DFT results

monoclinic BaAs3 (space group #12), uniaxial strain ε = +2% along [001]
functional: PET-OMAD-S (machine-learned potential)
total energy per atom referenced to zero strain: 1.536 meV atom⁻¹
longitudinal stress in uniaxial tension (+) or compression (−): 0.892 GPa

rhombohedral NaTbS2 (space group #166)
functional: PBE0-1/3
maximum spin magnetic moment on a single atom: 5.910 Bohr magnetons

hexagonal U3Ru2NiAl3 (space group #189)
functional: DFT-r2SCAN
remark: doubtful
E_f: -0.47 eV/atom

monoclinic Ca2Ti2SnO8 (space group #12), uniaxial strain ε = -3% along [001]
functional: DFT-r2SCAN
volume: 12.8 Å³/atom

NaCl3 (space group R-3m)
functional: PET-OMat-S (machine-learned potential)
volume: 30.7 Å³/atom

trigonal PbV2O6 (lead metavanadate) (space group #162)
functional: DFT-PBEsol
E_f: -2.13 eV/atom
observed: PbV2O6 (Pnma): formation enthalpy = -1842 kJ/mol, or -2.121 eV/atom (room-temperature solution calorimetry)

Al4N3P (space group R3m)
functional: PET-OMat-S (machine-learned potential)
modulus of rigidity (Hill average): 78.82 GPa
VRH Young's modulus: 199.2 GPa
elastic modulus C11: 242.0 GPa
elastic modulus C12: 68.32 GPa
elastic modulus C13: 82.22 GPa
elastic modulus C33: 330.9 GPa

tetragonal MgNi4Zn3 (space group #123)
functional: MACE-MPA-0 (machine-learned potential)
remark: without LO-TO splitting
ω_max(Γ): 305 cm⁻¹

monoclinic ZrSe3 (zirconium triselenide) (space group #11), biaxially strained by +1% in the (001) plane
functional: GFN1-xTB (tight binding)
total energy per atom referenced to zero strain: 1.591 meV atom⁻¹
half-trace of the in-plane stress tensor (compression negative): 1.162 GPa

tetragonal KCuIn2Se4 (space group #121)
functional: MACE-MPA-0 (machine-learned potential)
frequency of the lowest Γ-point optical mode (negative values denote imaginary frequencies): 34.55 cm⁻¹

orthorhombic Ti2N2BrI (space group #25)
functional: PET-OMAD-S+D3(BJ) (machine-learned potential)
frequency of the lowest Γ-point optical mode (negative values denote imaginary frequencies): 66.89 cm⁻¹

Y2PtPd3 (space group R-3m)
functional: rSCAN
remark: doubtful: it includes the strain energy of another functional's geometry
E_f: -0.92 eV/atom